Compound	Space group	Case	Functional	Remark	Result	lab value
3C-silicon carbide	F-43m	-	GFN1-xTB (tight binding)	-	shear modulus (Hill average) 137.3 GPa; Young's modulus (Hill average) 336.7 GPa; energy relative to the P63mc structure -21.27 meV/atom; Poisson's ratio (Hill average) 0.226; Vickers hardness (empirical estimate) 20.74 GPa	shear modulus 191 GPa (β), Young's modulus 400 GPa (β, ceramic), Poisson's ratio 0.16 (beta, ceramic, sintered, about 93% dense), microindentation hardness 25.5 GPa (β)
SnPbSi6	P-42m	on the lattice of SnGeSi6	GGA-PBE	doubtful	shear modulus (Hill average) 38.14 GPa; Young's modulus (Hill average) 100.8 GPa; elastic constant C11 132.0 GPa; elastic constant C12 77.88 GPa; elastic constant C13 72.61 GPa; elastic constant C33 133.9 GPa	-
FeSi-type RuSi	P213	-	AM05	-	shear modulus (Hill average) 118.6 GPa; Young's modulus (Hill average) 305.4 GPa; elastic constant C11 357.5 GPa; elastic constant C12 180.7 GPa; elastic constant C44 144.4 GPa	-
cubic Cu₄NbTi	F-43m	-	MACE-MPA-0 (machine-learned potential)	-	shear modulus (Hill average) 56.56 GPa; Young's modulus (Hill average) 150.2 GPa; elastic constant C11 218.2 GPa; elastic constant C12 109.1 GPa; elastic constant C44 57.93 GPa; Poisson's ratio (Hill average) 0.328	-
orthorhombic SnSiO₄	Imm2	-	rigid-ion Morse (force field)	-	shear modulus (Hill average) 16.58 GPa; Young's modulus (Hill average) 46.66 GPa; Poisson's ratio (Hill average) 0.407; longitudinal speed of sound in a polycrystal 6.510 km/s; transverse speed of sound in a polycrystal 2.573 km/s; elastic Debye temperature 303.9 K	-
tetragonal Al₄Co₁₅	P4/mmm	-	MEAM (force field)	-	shear modulus (Hill average) 93.14 GPa; Young's modulus (Hill average) 239.2 GPa; elastic constant C11 286.3 GPa; elastic constant C12 152.2 GPa; elastic constant C13 136.6 GPa; elastic constant C33 246.1 GPa	-
tetragonal Tl₂CuAgS₄	I-4	-	MACE-MPA-0 (machine-learned potential)	-	shear modulus (Hill average) 14.19 GPa; Young's modulus (Hill average) 38.71 GPa; elastic constant C11 59.29 GPa; elastic constant C12 42.10 GPa; elastic constant C13 42.25 GPa; elastic constant C33 55.62 GPa	-
stishovite (SiO2)	P42/mnm	-	GGA-PBE	-	shear modulus (Hill average) 201.6 GPa; Young's modulus (Hill average) 484.3 GPa; elastic constant C11 391.5 GPa; elastic constant C12 164.4 GPa; elastic constant C13 176.4 GPa	shear modulus 228 GPa (Brillouin scattering), Young's modulus 531 GPa (ultrasonic sound velocities), C11 453 GPa (stishovite (rutile structure), 298 K), C12 211 GPa (stishovite (rutile structure), 298 K), C13 203 GPa (stishovite (rutile structure), 298 K)
cubic SnRb₄S₄	P-43m	-	PET-MAD-S 1.6 (machine-learned potential)	-	shear modulus (Hill average) 10.70 GPa; Young's modulus (Hill average) 26.56 GPa; elastic constant C11 37.91 GPa; elastic constant C12 6.70 GPa; elastic constant C44 8.28 GPa	-
Pt3Pb2TeS	R3m	-	PET-OMAD-S (machine-learned potential)	doubtful: it relaxed to a cell whose proportions differ from the given one's by over 8%	shear modulus (Hill average) 9.72 GPa; Young's modulus (Hill average) 27.72 GPa; elastic constant C11 65.79 GPa; elastic constant C12 58.29 GPa; elastic constant C13 57.35 GPa; elastic constant C33 87.27 GPa	-
cubic GaRbCs₂F₆	Fm-3m	-	PET-OMAD-S (machine-learned potential)	-	shear modulus (Hill average) 15.48 GPa; Young's modulus (Hill average) 40.79 GPa; elastic constant C11 75.86 GPa; elastic constant C12 17.91 GPa; elastic constant C44 9.90 GPa; Poisson's ratio (Hill average) 0.317	-
Mg2Zn2Se3Te	Cm	-	PET-MAD-S 1.6 (machine-learned potential)	-	shear modulus (Hill average) 20.82 GPa; Young's modulus (Hill average) 54.82 GPa; Poisson's ratio (Hill average) 0.317; longitudinal speed of sound in a polycrystal 4.229 km/s; transverse speed of sound in a polycrystal 2.191 km/s; elastic Debye temperature 246.4 K	-
tetragonal GaCuCaP₂	I-4m2	-	PET-OMat-S (machine-learned potential)	-	shear modulus (Hill average) 16.66 GPa; Young's modulus (Hill average) 45.92 GPa; elastic constant C11 150.6 GPa; elastic constant C12 25.32 GPa; elastic constant C13 27.52 GPa; elastic constant C33 108.9 GPa	-
monoclinic RuOsAs₄	P2/m	-	PET-MAD-S 1.6 (machine-learned potential)	-	shear modulus (Hill average) 120.7 GPa; Young's modulus (Hill average) 287.0 GPa; Poisson's ratio (Hill average) 0.189; longitudinal speed of sound in a polycrystal 5.736 km/s; transverse speed of sound in a polycrystal 3.554 km/s; elastic Debye temperature 452.7 K	-
tetragonal WHfC₂	P4/mmm	-	PET-OMAD-S (machine-learned potential)	-	shear modulus (Hill average) 150.0 GPa; Young's modulus (Hill average) 384.3 GPa; elastic constant C11 485.7 GPa; elastic constant C12 245.3 GPa; elastic constant C13 133.9 GPa; elastic constant C33 637.5 GPa	-
Ca4Ag2PbBi	R-3m	-	PET-OMAD-S (machine-learned potential)	-	shear modulus (Hill average) 21.17 GPa; Young's modulus (Hill average) 53.99 GPa; elastic constant C11 71.32 GPa; elastic constant C12 26.92 GPa; elastic constant C13 23.12 GPa; elastic constant C33 71.23 GPa	-